DFT results

| crystal | symmetry | lab value | method | volume V after geometry optimisation with a machine-learned force field [Å³ per atom] | ML-potential energy of formation for structures optimised with the same potential [eV/atom] | MLIP energy above competing phases (MLIP-relaxed structures) [meV/atom] |
|---|---|---|---|---|---|---|
| BaMg3O4 | Pm, #6 | - | the learned potential PET-MAD, at its own relaxed structure and not DFT's | 16.11 | -2.737 | 200 |
| Ga2O3 | I-4m2, #119 | Ga2O3 (C2/m): volume 10.44 Å³/atom (273 K, diffraction), formation enthalpy -1080 kJ/mol (298 K) | the learned potential PET-MAD, at its own relaxed structure and not DFT's | 10.45 | -1.939 | 153 |
| Nb2InSn2 | Cmce, #64 | - | the learned potential PET-MAD, at its own relaxed structure and not DFT's | 20.78 | 0.050 | 204 |
| Ga6B5 | P1, #1 | - | the learned potential PET-MAD, at its own relaxed structure and not DFT's | 14.30 | 0.220 | 220 |
| CuGa | P2/m, #10 | - | the learned potential PET-MAD, at its own relaxed structure and not DFT's | 13.47 | -0.020 | 98 |
| Ni2TiTe4 | Imma, #74 | - | the learned potential PET-OMATPES, at its own relaxed structure and not DFT's | 23.43 | -0.393 | 108 |
| Al2Se3 | Pnma, #62 | Al2Se3 (Cc): volume 24.63 Å³/atom (diffraction); Al2Se3 (phase not stated): formation enthalpy -135 kcal/mol (298 K) | the learned potential PET-MAD, at its own relaxed structure and not DFT's | 24.25 | -1.015 | -52 |
| TlZn2Cl5 | P-1, #2 | - | the learned potential PET-MAD, at its own relaxed structure and not DFT's | 27.30 | -1.346 | 13 |
| LaMg2AsS5 | P-1 | - | the learned potential PET-MAD, at its own relaxed structure and not DFT's | 21.90 | -1.420 | 87 |
| BaZr2P2 | I4/mmm, #139 | - | the learned potential PET-MAD, at its own relaxed structure and not DFT's | 25.19 | -1.204 | 152 |
| NaZnAlN2 | C2/m, #12 | - | the learned potential PET-MAD, at its own relaxed structure and not DFT's | 12.94 | -0.605 | 137 |
| SrLaYBiSe6 | P2_1/c, #14 | - | the learned potential PET-MAD, at its own relaxed structure and not DFT's | 27.80 | -1.731 | 29 |